Calculations on Li2OsCl6 (R-3) with TM yield a net spin moment of 0.22 μB/atom.
Calculations on manganese aluminum silicide (Mn2AlSi) (P4/mmm) with r²SCAN yield a net spin moment of 0.68 μB/atom.
With GGA-PBEsol, we obtain for the (0001) surface of Fe3Ni (R-3m) (4.0 Å film) a net spin moment of 2.27 μB/atom.
Calculations on the (10-10) surface of LiCrSe2 (P-3m1) (9.5 Å film) with r²SCAN yield a net spin moment of 0.75 μB/atom.
Calculations on the (100) surface plane of Fe-Pt-Ga compound FePt2Ga (I4/mmm) (thickness t = 5.8 Å) with HSE (remark: doubtful: the cells may be in different spin or electronic states, so their differences needn't come from the stated change) yield a net spin moment of 0.97 μB/atom.
With r²SCAN, we obtain for the Fe-Au compound FeAu4 (I4/mmm) a net spin moment of 0.64 μB/atom. Measurements on FeAu4 (alloy, Fm-3m) find a saturation moment per atom of 0.52 μB (saturation magnetisation at 5 K).
Calculations on the (100) surface of Ca2CuF8 (C2/m) (8.9 Å film) with PBEsol+D3(BJ) yield a net spin moment of 0.09 μB/atom.
With GGA-PBEsol, we obtain for the (110) surface plane of Co-Pt compound Co2Pt3 (I4/mmm) (thickness t = 5.7 Å) a net spin moment of 1.04 μB/atom.
Calculations on a (11-20) film of IrCo2Ni (about 8 Å thick, with Rh for the outermost Co) with GGA-PBEsol yield a net spin moment of 0.93 μB/atom.
With GGA-PBEsol, we obtain for the Sc-Mn-Ru compound Sc3MnRu2 (P4/mmm) a net spin moment of 0.51 μB/atom.
Calculations on the (0001) surface plane of V-Co-Ni compound VCo2Ni (R-3m) (thickness t = 6.0 Å) with r²SCAN (remark: doubtful) yield a net spin moment of 0.33 μB/atom.
Calculations on the Fe-Pd-Ni compound Fe2PdNi2 (P4/mbm) with r²SCAN yield a net spin moment of 1.59 μB/atom.